Q: What does PBE give for hcp elemental ruthenium (#194) (under biaxial strain of +2.25% in the (10-10) plane, other dimensions fixed)?
A: The lowest q = 0 optical phonon frequency ν$_{opt}$ (minus sign if imaginary) is 180.6 cm^-1.

Q: What does PET-OMAD-S (machine-learned potential) give for WS$_{3}$ (tungsten(VI) sulfide) (#191) (at 6 gigapascals)?
A: The average volume per atom is 25.2 Å^3/atom.

Task: estimate the PBEsol result for Pt$_{4}$S$_{3}$Se$_{3}$Te$_{2}$ (#6) (-0.8% [010] uniaxial strain).
Answer: N(E) within ~0.4 eV of E$_{F}$ 0.243 states/eV per atom, strain-induced change in total energy 0.511 meV/atom and longitudinal stress in uniaxial tension (+) or compression (−) -0.991 GPa

Q: What does PBE give for Ti$_{3}$VSi$_{8}$ (#38)?
A: The N(E) within ~0.4 eV of E$_{F}$ is 0.381 states/eV per atom.

Q: What does PBEsol+D3(BJ) give for zinc-blende aluminum monophosphide (#216) (-1.6% (001) biaxial strain) (remark: without LO-TO splitting)?
A: The ω$_{max}$(Γ) is 459 cm^-1.
In the lab, unstrained AlP (zincblende, F-43m) shows a zone-centre TO phonon of 440 cm⁻¹.

Task: estimate the r2SCAN result for WHfSi$_{2}$O$_{8}$ (#6) (remark: doubtful: it includes the strain energy of another functional's geometry).
Answer: heat of formation -2.75 eV per atom

Q: What does PBE give for Pb4SSeTe2 (P2/m)?
A: The lattice parameter a is 7.761 Å, the lattice parameter b is 4.481 Å, the unit-cell edge length c is 7.765 Å, the D$_{calc}$ is 7.793 g/cm^3, the ⟨d$_{NN}$⟩ is 3.115 Å and the angle between the a and c axes of the conventional cell is 109.5 deg.

Task: estimate the LDA result for an isolated sheet of NbReS$_{3}$Se (remark: doubtful).
Answer: IP 5.95 eV

Task: estimate the PBEsol result for ordered Sn$_{0.1}$Si$_{0.4}$Ge$_{0.5}$ (#82) (remark: without LO-TO splitting).
Answer: ω$_{max}$(Γ) 400 cm^-1

Task: estimate the GFN1-xTB (tight binding) result for Si4C3Ge (Pmm2) (at 4 GPa).
Answer: N(E) within ~0.2 eV of E$_{F}$ 0.141 states/eV per atom

Q: What does PBE give for Cs$_{2}$HgO$_{2}$ (#139) (+1% (001) biaxial strain)?
A: The out-of-plane strain ε$_{⊥}$ for the (001) orientation is -0.632 %.

Q: What does GFN1-xTB (tight binding) give for Ga$_{2}$AlAs$_{3}$ (#156) (-1.2% (0001) biaxial strain)?
A: The average volume per atom is 22.8 Å^3/atom.

Task: estimate the r²SCAN+rVV10 result for MoVSeTe$_{3}$ (#156).
Answer: highest spin magnetic moment among all atomic sites 1.151 μB

Q: What does HSE06 give for BaCa$_{2}$PbO (#123)?
A: The calculated E$_{g}$ is 0.00 eV.

Task: estimate the PBE result for CsMn$_{2}$P$_{2}$ (#139) (-2.25% (110) biaxial strain).
Answer: N(E) within ~0.2 eV of E$_{F}$ 0.648 states/eV per atom, spin polarization near the Fermi level -66.50 %, highest spin magnetic moment among all atomic sites 1.866 μB, strain-induced change in total energy 8.800 meV/atom and mean biaxial stress (tension positive) -2.951 GPa
In experiments on unstrained CsMn2P2 (I4/mmm), the ordered moment is 2.94 μB (for Mn, 3.5 K, neutron powder diffraction).

Task: estimate the PBE result for Ge$_{3}$C (#156).
Answer: average volume per atom 17.7 Å^3/atom

Task: estimate the PBE+D3(BJ) result for As2Se3 (C2/m) (+2% biaxial strain in the (100) plane).
Answer: strain-induced change in total energy 5.619 meV/atom and mean biaxial stress (tension positive) 1.892 GPa

Task: estimate the PBEsol result for BaH2 (Pnma).
Answer: bulk elastic modulus 32 GPa

Q: What does PBE give for ordered Sn$_{0.5}$Si$_{0.5}$C (#186)?
A: The bulk elastic modulus is 158 GPa.

Q: What does LDA give for Mg$_{2}$GeO$_{2}$S$_{2}$ (#8) (under biaxial strain of +2.4% in the (001) plane, other dimensions fixed)?
A: The calculated E$_{g}$ is 0.87 eV.

Task: estimate the LDA result for In$_{6}$AsPO$_{8}$ (#195) (constrained to the Li$_{6}$AsPO$_{8}$ lattice).
Answer: N(E) within ~0.4 eV of E$_{F}$ 0.233 states/eV per atom

Q: What does PET-MAD-S 1.6 (machine-learned potential) give for MgCdSnGeO$_{6}$ (#146) (+1% [1-100] uniaxial strain)?
A: The strain-induced change in total energy is 0.838 meV/atom and the longitudinal stress in uniaxial tension (+) or compression (−) is 2.526 GPa.

Q: What does PBEsol give for Ta$_{2}$WMo$_{2}$ (#12) (under biaxial strain of +1.5% in the (001) plane, other dimensions fixed)?
A: The N(E) within ~0.2 eV of E$_{F}$ is 0.512 states/eV per atom, the strain-induced change in total energy is 12.42 meV/atom and the mean biaxial stress (tension positive) is 8.124 GPa.

Task: estimate the PBE result for wurtzite gallium monophosphide (#186) (remark: doubtful).
Answer: mean electronic dielectric constant ε$_{∞}$ 10.32
As measured, GaP (cubic, F-43m) has an electronic permittivity of 9.11.